Formula; Space group; Functional; V/N [Å3/atom]; experiment
ZrNiAl-type SnPtLa; -; DFT-PBEsol; 23.1; SnPtLa (Pnma): volume = 23.63 Å³/atom (diffraction)
YCa; R-3m; optB86b-vdW; 35.1; -
ScTi2O5; C2/c; DFT-r2SCAN; 11.1; -
ordered Mg0.4Hg0.2Zn0.4Se; I-4m2; DFT-HSE06; 25.6; -
Sb4O5Br2; P21/c; r²SCAN+rVV10; 20.5; volume = 20.61 Å³/atom (293 K, diffraction)
VAg3Te4; P-43m; r²SCAN+rVV10; 31.5; -
CoCu2YBa2O7; Pmmm; DFT-r2SCAN; 13.4; -
TbCu6Al6; Immm; DFT-r2SCAN; 14.3; -
CdZnSeS; R3m; HSE06+D3; 23.3; -
sulvanite-type copper tantalum telluride; -; DFT-HSE06; 27.4; -
AuLaCa2F8; I4/mmm; DFT-r2SCAN; 14.8; -
PtMn3; P6_3/mmc; DFT-r2SCAN; 14.6; PtMn3 (Pm-3m): volume = 14.08 Å³/atom (diffraction)
Ti2ZrSb; Cmcm; DFT-r2SCAN; 20.0; -
VIr5; P4/mmm; DFT-r2SCAN; 14.0; -
barium digermanate (BaGe2O5); P2_1/c; r²SCANh; 14.1; -
monoclinic cobalt diarsenide; -; r²SCAN+rVV10; 15.2; volume = 15.42 Å³/atom (diffraction)